First-principles data

* B2 HfRu [Pm-3m]: PBEsol (remark: doubtful) volume 16.5 Å³/atom; vs expt.: volume = 16.77 Å³/atom (diffraction)
* orthorhombic HfNbTi2Si4 (hafnium niobium titanium silicide) [Pmmm], under biaxial strain of +1.5% in the (100) plane: MACE-MPA-0 (machine-learned potential) volume 15.9 Å³/atom